DFT results

compound & space group & case & method & remark & result & measured \\
\hline
orthorhombic lanthanum scandate & Pnma & - & a search for hops corrected in HSE06 (with a learned potential, which alone relaxed some or all structures) & - & migration barrier for O by vacancies in all three directions, by HSE06 0.54 eV & - \\
C2HN7O6 & P21/c & - & r2SCAN+rVV10 & - & density 2.00 g/cm³; energy above competing phases 709 meV/atom; cohesive energy 4.24 eV/atom & - \\
(001)-oriented Ge1 In1 Ni2 surface & P2_1/m & NM calculation & r²SCAN & - & surface energy 1.06 J/m2 & - \\
YAgSe2 & P212121 & - & HSE & - & volume 25.0 Å³/atom & - \\
Bi1 La3 O1 & Pm-3m & - & r2SCAN+rVV10 & - & bulk modulus 77 GPa & - \\
Ti24Al6BC18 & P-62m & no spin & r²SCAN & - & volume 11.8 Å³/atom & - \\
chromium vanadate-III & - & - & r²SCAN & - & shear modulus 64 GPa; Young's modulus 160 GPa & - \\
silver indium sulfide & Pna2_1 & - & r²SCAN & - & volume 24.6 Å³/atom & volume 24.22 Å³/atom (diffraction) \\
O4 Sc4 Te3 & Amm2 & - & r2SCAN+rVV10 & - & volume 17.5 Å³/atom & - \\
MgGa2GeN4 & Pmn21 & - & HSE & - & theoretical band gap 3.65 eV & - \\
(302)-oriented Ca1 S4 Sc2 surface & Pnma & - & r²SCAN & - & surface energy 0.75 J/m2 & - \\
Cr3C2 & Pnma & - & GGA-PBEsol & - & volume 8.5 Å³/atom & volume 8.98 Å³/atom (diffraction) \\
(001)-oriented Dy1 Ge2 Ni1 surface & Cmcm & slab: large & r²SCAN & - & adsorption energy of S by r2SCAN -1.75 eV & - \\
Sr3PrMg8(PO4)8 & P1 & - & GGA-PBEsol & 4f moments left out; the magnetic order is undecided & largest atomic moment 0.08 μB; magnetisation 0.02 T & - \\
(10-10)-oriented Ge1 Hf2 N1 surface & P6_3/mmc & - & GGA-PBEsol & - & work function 3.44 eV & - \\
TiIr3Al2 & P4/mmm & (110) surface & r²SCAN & - & surface energy 2.51 J/m2 & - \\
Rh2CdSi & P4/mmm & - & r²SCAN & - & shear modulus 76 GPa; Young's modulus 200 GPa & - \\
Au2 S4 Sn1 Sr1 & I222 & - & r²SCAN & - & density 5.85 g/cm³; energy above competing phases 35 meV/atom; cohesive energy 3.76 eV/atom & - \\
Au3 Hf5 & P4/mmm & - & r²SCAN & - & elongation of the equilibrium shape 1; flatness of the equilibrium shape 1.16; mean surface energy of the equilibrium shape 1.753 J/m²; formation energy of a 5 nm particle -0.164 eV per atom & - \\
stannite Cu2BeSnSe4 & I-42m & - & r2SCAN+rVV10 & - & formation energy -0.47 eV/atom & - \\
Ge1 Te1 Zr2 & R3m & - & r²SCAN & - & density 7.01 g/cm³; energy above competing phases 24 meV/atom; cohesive energy 5.35 eV/atom; states at Fermi level 0.10 per eV per atom & - \\
Sc2BiSe & R-3m & - & r2SCAN+rVV10 & - & shear modulus 46 GPa; Young's modulus 115 GPa & - \\
Co4 Si3 Zn1 & R3 & - & r²SCAN & - & bulk modulus 212 GPa & - \\
Pb1 S3 & P2_1/m & H_i defect & the study of a defect (r2SCAN+rVV10, against HSE06's band edges) & - & defect's formation energy in mid-gap, under the growth that favours it 0.87 eV & - \\